First-principles data

trigonal ordered Cd₀.₅Zn₀.₅Se₀.₅Te₀.₅ in #156, (112̄0) biaxial strain, ε = +2.25% by HSE → computed direct gap E_g,dir 1.297 eV
SiO2 in P6222, +1.5% biaxial strain in the (10-10) plane by SCAN → computed direct gap E_g,dir 6.257 eV; vs experimental value: unstrained SiO2 (P42/mnm): optical gap 8.75 eV (single crystal, 290 K, optical absorption threshold)
rhombohedral GaInO₃ in #161 by HSE06@PBE → computed direct gap E_g,dir 3.354 eV; vs experimental value: GaInO3 (β-Ga2O3 type, C2/m): band gap 3.3 eV (approximate)
Bi2O2Se in I4/mmm, -2.4% uniaxial strain along [001] by PW91 → computed direct gap E_g,dir 1.453 eV
orthorhombic Ge₂N₂O in #36 by PW91 → computed direct gap E_g,dir 2.850 eV
orthorhombic ditantalum pentoxide (Ta₂O₅) in #59 by DFT-LDA → computed direct gap E_g,dir 2.707 eV; vs experimental value: Ta2O5 (Amm2): band gap 4.0 eV (powder, diffuse reflectance)
cubic SrF2 in Fm-3m by PBE0@PBE → computed direct gap E_g,dir 9.685 eV
monoclinic ordered Hf₀.₇₅Zr₀.₂₅S₁.₂₅Se₀.₇₅ in #8 by rev-vdW-DF2 → computed direct gap E_g,dir 0.653 eV
monoclinic ordered Al₀.₅Ga₁.₅O₃ in #6 by GGA-PBEsol → computed direct gap E_g,dir 2.277 eV; vs experimental value: Al0.5Ga1.5O3 (alloy, monoclinic beta, C2/m): band gap 5.15 eV (film, XPS energy loss onset)
monoclinic Ga₃N₈V₃ in #6, +1.5% axial strain in the [001] direction by GGA-PBEsol → computed direct gap E_g,dir 0.927 eV
trigonal ordered WS₁.₅Se₀.₅ in #156 by PBE0 → computed direct gap E_g,dir 2.642 eV
rhombohedral CaCo₂O₆Zr in #155 by GGA-PBE → computed direct gap E_g,dir 0.406 eV
tetragonal hafnium(IV) silicate (HfSiO₄) in #119 by HSE06@PBE → computed direct gap E_g,dir 5.861 eV
rhombohedral Sb₂Se₂Te in #166, -0.5% axial strain in the [11̄00] direction by HSE06@PBE → computed direct gap E_g,dir 0.442 eV
Mg3ZnO4 in Cmmm by GGA-PBEsol → computed direct gap E_g,dir 3.148 eV
tetragonal aluminium orthophosphate (AlPO₄) in #82, +2.4% [110] uniaxial strain, lateral dimensions fixed by revPBE → computed direct gap E_g,dir 5.909 eV
cubic cesium hexaiodoplatinate(IV) (Cs₂PtI₆) in #225, (001) biaxial strain, ε = +2.4% by WC → computed direct gap E_g,dir 0.533 eV; vs experimental value: unstrained Cs2PtI6 (Fm-3m): optical gap 1.3 eV (powder, UV-vis-NIR with integrating sphere)
tetragonal ordered PbZr₀.₅Ti₀.₅O₃ in #99, under biaxial strain of -3% in the (001) plane, other dimensions fixed by HSE → computed direct gap E_g,dir 3.719 eV
monoclinic ordered Ge₀.₅Si₀.₅O₂ in #14, +1% [100] uniaxial strain, lateral dimensions fixed by GGA-PBE → computed direct gap E_g,dir 2.668 eV
orthorhombic AlAs₃Ga₂ in #44 by HSEsol → computed direct gap E_g,dir 1.667 eV
tetragonal ordered Sc₀.₅Al₀.₅N in #123, (001) biaxial strain, ε = -2% by r²SCAN0 → computed direct gap E_g,dir 2.829 eV
rhombohedral barium magnesium tetrafluoride (BaMgF₄) in #166 by r²SCAN0 → computed direct gap E_g,dir 9.082 eV; vs experimental value: BaMgF4 (Cmc21): optical gap 9.5 eV (absorption onset from transmission and excitation spectra)
tetragonal zirconium orthogermanate (ZrGeO₄) in #119 by HSE → computed direct gap E_g,dir 5.151 eV
monoclinic titanium orthosilicate (TiSiO₄) in #12, -1.5% axial strain in the [010] direction by GGA-PBE → computed direct gap E_g,dir 2.672 eV